Calculated properties

rock salt strontium selenide [Fm-3m] by LDA => speed of sound (longitudinal, polycrystalline) 4.381 km s⁻¹, polycrystalline transverse sound velocity 2.561 km s⁻¹, θ$_{D}$ from elastic constants 275.7 K
tetragonal Ir$_{3}$Li [P4/mmm], on the lattice of Ir3Zn by MN12-SX => Fermi-surface average of v$_{F}$ 6.092 10⁵ m/s
Bi2STeSe [P2/m, no. 10] by LDA (VWN) => calculated lowest direct bandgap 0.159 eV
trigonal SnSi$_{5}$ [P3m1] by PBEsol => compression modulus 79 GPa
rutile-type ZrO2 [P42/mnm] by r2SCAN => average volume per atom 12.9 Å^3/atom; vs measured: ZrO2 (P21/c): volume 11.70 Å³/atom (diffraction)
Ga5P3As2 [Cm] by PBEsol (remark: doubtful) => average electronic part of the relative permittivity 11.74, static refractive index n(0) averaged over directions 3.426
hexagonal YNi$_{3}$Cu$_{2}$ [P6/mmm], -0.75% biaxial strain in the (0001) plane by r2SCAN => average volume per atom 13.5 Å^3/atom
rhombohedral MgHg$_{4}$Se$_{2}$Te$_{3}$ [R3m] by HISS => average volume per atom 32.0 Å^3/atom
trigonal Hf$_{2}$VS$_{3}$Te$_{3}$ [P3m1] by r²SCAN+rVV10 => calculated bandgap 0.00 eV
rhombohedral Pb$_{5}$S$_{3}$Se$_{2}$ [R-3m] by PBEsol => average volume per atom 26.7 Å^3/atom
hexagonal Zr$_{4}$InC$_{2}$Se [P-6m2] by LDA => calculated bandgap 0.00 eV
hexagonal CsAcO$_{2}$ [P6$_{3}$/mmc] by SevenNet-l3i5+D3(BJ) (machine-learned potential) => elastic tensor component C$_{44}$ 13.88 GPa, polycrystalline transverse sound velocity 1.855 km s⁻¹, θ$_{D}$ from elastic constants 220.0 K
tetragonal Ga$_{2}$Al$_{3}$Sb$_{5}$ [I-4m2] by PBEsol+D3(BJ) => calculated bandgap 0.76 eV
rock-salt CaO [Fm-3m], -3% biaxial strain in the (111) plane, other dimensions held by AM05 => E$_{strain}$ 22.44 meV/atom, average in-plane stress (tensile positive) -9.369 GPa
tetragonal W$_{5}$TaAl$_{2}$ [P-4m2] by PBEsol => average volume per atom 15.5 Å^3/atom
tetragonal MoRu$_{2}$Al [P4/mmm] by PBEsol => compression modulus 264 GPa
monoclinic Ba$_{2}$Sn$_{3}$O$_{8}$ [C2/m], -0.75% biaxial strain in the (001) plane by r2SCAN (remark: without LO-TO splitting) => top zone-centre optical mode 620 cm^-1
tetragonal MgTiCuIn [P4mm] by PBEsol => orientationally averaged ρλ figure of merit 14.07 10⁻¹⁶ Ω m², ρ$_{0λ}$ within the basal plane 13.30 10⁻¹⁶ Ω m², ρ$_{0λ}$ along c 15.93 10⁻¹⁶ Ω m², Poisson's ratio (Voigt–Reuss–Hill average) 0.280, speed of sound (longitudinal, polycrystalline) 4.795 km s⁻¹, polycrystalline transverse sound velocity 2.650 km s⁻¹
SrSnSO6 [P312] by vdW-DF2 => θ$_{D}$ from elastic constants 448.5 K
orthorhombic Sc$_{2}$AlN$_{3}$ [Immm], at 10 GPa by r2SCAN => average volume per atom 10.1 Å^3/atom
tetragonal RbSrSb [P4/nmm], on the lattice of RbSrAs by LDA => calculated bandgap 1.27 eV
tetragonal MgBeGe$_{2}$P$_{4}$ [I-4], +2% biaxial strain in the (110) plane, other dimensions held by SCAN0 => calculated bandgap 2.60 eV
tetragonal Zn$_{3}$S$_{2}$Te [I-4m2], +1.2% biaxial strain in the (001) plane by PBEsol => E$_{strain}$ 1.220 meV/atom, average in-plane stress (tensile positive) 0.957 GPa
monoclinic Sr$_{2}$CaB$_{2}$O$_{6}$ [C2/m] by PBEsol (remark: doubtful) => directionally averaged hole effective mass (harmonic mean) 1.562 m_e
orthorhombic Hf$_{2}$Nb$_{2}$CN$_{2}$ [Imm2] by PBEsol => formation energy per atom -1.18 eV/atom
Ni2Ga2Al [P-3m1] by HSE06 (remark: doubtful: it includes the strain energy of another functional's geometry) => formation energy per atom -0.56 eV/atom
rhombohedral Y$_{3}$Se$_{2}$SF$_{3}$ [R32] by r2SCAN => mass density 5.322 g/cm^3, mean nearest-neighbor separation 2.510 Å, unit-cell edge length a 6.844 Å, unit-cell parameter c 11.86 Å, mean interatomic distance between selenium and its 12 nearest neighbouring atoms 3.020 Å, mean interatomic distance between sulfur and its 12 nearest neighbouring atoms 3.014 Å
cubic MnCo$_{2}$Al [Fm-3m] by AM05 => average volume per atom 11.1 Å^3/atom
tetragonal BeCd$_{3}$Te$_{4}$ [I-42m] by GAM => calculated bandgap 0.86 eV
Sc3CoAl3Si2 [P-62m] by optB88-vdW => average volume per atom 16.5 Å^3/atom
rhombohedral CuAlF$_{6}$ [R-3] by PBEsol => formation energy per atom -2.40 eV/atom
rhombohedral KBiSTe [R3m] by LDA => average volume per atom 30.3 Å^3/atom